r2SCAN predicts that strontium calcium oxide (SrCa3O4) in P-43m, cubic has an orientationally averaged electronic relative permittivity ε_r,∞ of 3.117, a direction-averaged n(0) of 1.766 and a signed birefringence (n_ε − n_ω) of 0.000.
r2SCAN gives SiCl4 in I-42m, tetragonal (remark: doubtful: it includes the strain energy of another functional's geometry) an enthalpy of formation of -1.42 eV atom⁻¹.
r2SCAN predicts that intermetallic ZrTi2Ag in P4/mmm, tetragonal has a calculated density of 6.562 g/cm3, an average distance from each atom to its closest neighbor of 2.913 angstrom, a lattice parameter a of 3.050 angstrom, a lattice constant c of 8.022 angstrom and a mean distance between the silver site and the 8 closest atoms of 2.880 angstrom.
MACE-MPA-0 (machine-learned potential) predicts that CdZn4S4Te in R3m (on the lattice of MgZn4S4Te) (remark: without LO-TO splitting) has a highest Γ-point phonon frequency of 321 1/cm.
PBEsol predicts that PbFCl-type BaFCl has a softest optical mode frequency at q = 0 (negative if unstable) of 80.25 1/cm, an orientationally averaged electronic relative permittivity ε_r,∞ of 3.068, a direction-averaged n(0) of 1.752 and a signed birefringence (n_ε − n_ω) of -0.012. In the lab, it shows a refractive index of 1.64 (tetragonal, single value).
SCAN gives Ga2B3P5 in Imm2 a calculated lowest direct bandgap of 0.477 eV.
optB86b-vdW predicts that intermetallic Ag4RhNi in I422, tetragonal has an enthalpy of formation of 0.30 eV atom⁻¹.
PET-MAD-S 1.6+D3(BJ) (machine-learned potential) gives In4AlGaP2As4 in Cm, monoclinic (-0.75% isotropic strain within the (001) plane) a mean atomic volume of 25.0 Å³ per atom.
HSE06 gives Ga3Al3P4As2 in P3m1, trigonal a calculated electronic band gap of 2.16 eV.
r2SCAN predicts that strontium gold arsenide (Sr2AuAs) in R-3m, rhombohedral has an electron band mass of 0.24 m_0.
PBEsol predicts that gallium aluminum antimonide (Ga3Al4Sb7) in R3m, rhombohedral has an enthalpy of formation of -0.12 eV atom⁻¹.
PBEsol gives wolframite InTaO4 in P2/c (+1% uniaxial strain along [010], other dimensions held) (remark: without LO-TO splitting) a highest Γ-point phonon frequency of 792 1/cm. Measurements on unstrained InTaO4 (P2/c) find a highest zone-centre phonon of 829 cm⁻¹ (powder, Raman scattering).
PET-OMAD-S (machine-learned potential) predicts that indium oxide (In2O3) in C2/m, monoclinic (uniaxial [100] strain of +3%) has an energy relative to the unstrained structure of 3.460 meV per atom and a uniaxial stress (+ tensile, − compressive) of 1.428 GPa.
PET-OMat-S (machine-learned potential) gives Y3Ru2Ni in P4/mmm a softest optical mode frequency at q = 0 (negative if unstable) of 62.58 1/cm.
DD-RSH-CAM gives RbClF2 in R-3m, rhombohedral a calculated electronic band gap of 9.46 eV.
PET-MAD-S 1.6 (machine-learned potential) gives titanium cobalt silicide (TiCoSi) in P-62m, hexagonal (uniaxial strain ∥ [11-20]: +2.4%, transverse dimensions constant) (remark: without LO-TO splitting) a highest Γ-point phonon frequency of 427 1/cm.